formula; symmetry; case; functional; remark; result; experimental value
orthorhombic iron orthoniobate; Pnc2; -; r²SCAN; not the ground state; formation energy -2.36 eV atom⁻¹; -
orthorhombic Rb2VI3F; Immm; -; r²SCAN; -; formation energy -1.82 eV atom⁻¹; -
Cs2Li4Br5Cl; I-42m; -; HSE06; -; formation energy -1.83 eV atom⁻¹; -
monoclinic hafnium(IV) selenide; P21/c; -; DD-RSH-CAM; -; theoretical smallest direct gap 1.593 eV; HfSe2 (1T, P-3m1): smallest direct gap 2.02 eV (reflectivity)
CdAl4P4Te; R3m; +2% uniaxial strain along [11-20], other dimensions held; r²SCAN; -; frequency of the lowest Γ-point optical mode (negative values denote imaginary frequencies) 34.37 cm⁻¹; -
monoclinic Zr3Pt6Fe2Co; C2/m; -; PBEsol; without LO-TO splitting; highest phonon wavenumber at q = 0 (without LO–TO splitting) 230 cm⁻¹; -
rhombohedral KPt2Se3; R-3m; at the lattice parameters of RbPt2Se3; AK13; -; "average high-frequency dielectric constant 7.265; long-wavelength index of refraction (isotropic average) 2.695"; -
orthorhombic Ba3GeO; Imma; -; r²SCAN; -; formation energy -1.51 eV atom⁻¹; -
LaMn2AlGaSi; P4mm; -; PBEsol; -; formation energy -0.28 eV atom⁻¹; -
cubic HfFeIrIn; F-43m; -; TM; -; cell volume per atom 15.7 Å^3/atom; -
orthorhombic ordered Zr0.5Ti0.5NbN2; Pmm2; -; WC; -; density of states N(E) averaged over approximately EF ± 0.2 eV 0.373 states/eV per atom; -
NaAgGa2S4; I-42m; -; HSE06; -; theoretical bandgap energy 2.42 eV; -